Simulation summary

Task: estimate the PBEsol+D3(BJ) result for In₄CN₂O (No. 121) (remark: doubtful: it includes the strain energy of another functional's geometry).
Answer: formation energy from the elements -0.10 eV atom⁻¹

Task: estimate the HSE06 result for cubic CaSiO₃ perovskite (+1% uniaxial strain along [001]).
Answer: computed Eg^dir 6.896 eV, energy relative to the unstrained structure 0.789 meV atom⁻¹ and stress along the uniaxial loading direction (positive for tension) 2.756 GPa

Task: estimate the LDA result for ZnSiS₃ (No. 148) (remark: doubtful: it relaxed to a cell whose proportions differ from the given one's by over 8%).
Answer: directional harmonic mean hole mass ⟨1/mh*⟩⁻¹ 0.606 m_0, shear modulus (VRH average) 27.13 GPa, polycrystalline Young's modulus (Hill) 74.52 GPa, C11 193.9 GPa and C12 88.69 GPa

Q: What does r2SCAN give for YLaSi₂ (No. 38)?
A: The ρ(300 K) is 49.3 μΩ-cm.

Q: What does HSE06 give for MgCd4Te5 (R3m) (+0.75% uniaxial strain along [1-100])?
A: The a-axis length is 4.652 Å, the unit-cell edge length c is 56.52 Å, the mass per unit volume is 5.258 g/cm3, the average nearest-neighbor distance is 2.830 Å, the minimum first-shell distance around Te is 2.801 Å and the maximum distance from Te to its first-shell neighbors is 2.846 Å.

Task: estimate the BLYP+D3(BJ) result for Cs₂Na₂HgP₂ (No. 166).
Answer: incompressibility 16 GPa

Task: estimate the r2SCAN result for YNi (No. 221) (on the lattice of YPt).
Answer: net magnetization 0.00 μ_B/atom

Task: estimate the r²SCAN+D3(BJ) result for SrCaO₂ (No. 141).
Answer: ⟨ε∞⟩ 3.531, mean long-wavelength refractive index 1.879 and Δn (ne − no) 0.001

Q: What does MACE-MPA-0 (machine-learned potential) give for CuPO₂ (No. 122) (remark: without LO-TO splitting)?
A: The maximum zone-center phonon frequency (no LO-TO splitting) is 385 1/cm.

Q: What does PBEsol give for CuNbGe (I4/mmm)?
A: The DOS within ~0.2 eV of EF is 0.254 states/eV per atom, the shear modulus (VRH average) is 87.63 GPa, the polycrystalline Young's modulus (Hill) is 226.6 GPa, the C11 is 265.0 GPa, the C12 is 137.2 GPa and the C13 is 139.2 GPa.

Task: estimate the PET-OMat-S (machine-learned potential) result for Ti₄InSiN₂ (No. 187).
Answer: softest optical mode frequency at q = 0 (negative if unstable) 77.01 1/cm

Q: What does PBEsol give for SrMgNiGa (No. 160)?
A: The computed Eg is 0.00 eV.

Task: estimate the WC result for V₂MoCo₉ (No. 164).
Answer: DOS within ~0.4 eV of EF 0.962 states/eV per atom

Q: What does r2SCAN give for InAlP₂ (No. 115) (+1% biaxial strain in the (110) plane)?
A: The energy relative to the unstrained structure is 1.593 meV atom⁻¹ and the ⟨σ∥⟩ (tension positive) is 1.113 GPa.

Q: What does rVV10 give for Sb₂Se (No. 129)?
A: The DOS within ~0.2 eV of EF is 0.526 states/eV per atom.

Q: What does MACE-MPA-0 (machine-learned potential) give for RbBaP (No. 194)?
A: The formation energy from the elements is -0.62 eV atom⁻¹.

Task: estimate the HSE06 result for NbTa₂Mo (No. 216).
Answer: computed Eg 0.00 eV

Task: estimate the PET-MAD-S 1.6 (machine-learned potential) result for Mg₂SnGeP₄ (No. 82).
Answer: C44 41.19 GPa, VRH Poisson's ratio 0.297, longitudinal acoustic velocity (polycrystalline average) 5.638 km s⁻¹, transverse sound velocity vt of the polycrystalline aggregate 3.030 km s⁻¹ and θD^el 350.9 K

Task: estimate the vdW-DF-C09 result for CsPS2 (R-3m).
Answer: atomic volume 23.6 A^3/atom

Q: What does LDA give for ZrNbW2C2 (Pm) (remark: doubtful: it includes the strain energy of another functional's geometry)?
A: The formation energy from the elements is -0.38 eV atom⁻¹.

Q: What does r2SCAN give for Au2AgNiIn2 (C2)?
A: The a-axis length is 8.992 Å, the b lattice parameter is 5.321 Å, the unit-cell edge length c is 5.323 Å, the mass per unit volume is 11.95 g/cm3, the average nearest-neighbor distance is 2.644 Å and the lattice parameter β (conventional cell) is 120.5 degrees.

Q: What does r²SCAN+rVV10 give for MgCdGe₂P₄ (No. 82)?
A: The computed Eg is 1.72 eV.

Q: What does OFR2 give for L12 Ni₃Sn (No. 221) (+1.5% biaxial strain in the (001) plane)?
A: The atomic volume is 12.6 A^3/atom.
When unstrained Ni3Sn (Pm-3m) is measured, the volume is 13.03 Å³/atom (diffraction).

Task: estimate the Stillinger-Weber (force field) result for Hg4ZnSe2Te3 (R3m) (-3% biaxial strain in the (11-20) plane).
Answer: softest optical mode frequency at q = 0 (negative if unstable) 23.43 1/cm

Task: estimate the r2SCAN result for Y₂ScAlN₄ (No. 47).
Answer: directional harmonic mean hole mass ⟨1/mh*⟩⁻¹ 0.350 m_0

Q: What does PBEsol give for MgPd5P (P4/mmm)?
A: The DOS within ~0.2 eV of EF is 0.348 states/eV per atom.

Q: What does vdW-DF-C09 give for Sn₄SSe₃ (No. 166) (remark: without LO-TO splitting)?
A: The maximum zone-center phonon frequency (no LO-TO splitting) is 207 1/cm.

Q: What does r2SCAN give for Ba₂MnH₇ (No. 8) (on the lattice of Ba2ReH7)?
A: The computed Eg^dir is 1.319 eV.

Q: What does PET-OMat-S (machine-learned potential) give for Ti3Cu4 (I4/mmm) (+1% biaxial strain in the (001) plane)?
A: The atomic volume is 14.1 A^3/atom.
When unstrained Ti3Cu4 (I4/mmm) is measured, the volume is 13.86 Å³/atom (diffraction).

Q: What does HSE06 give for MnPt5 (P4/mmm) (remark: not the ground state)?
A: The net magnetization is 0.50 μ_B/atom.

Task: estimate the r2SCAN result for NiSi (No. 129).
Answer: softest optical mode frequency at q = 0 (negative if unstable) 195.7 1/cm

Task: estimate the PBEsol result for Hg₄ZnSe₅ (No. 160).
Answer: softest optical mode frequency at q = 0 (negative if unstable) 18.08 1/cm and average lattice thermal conductivity of the isotopically pure crystal at 300 K 0.939 W m-1 K-1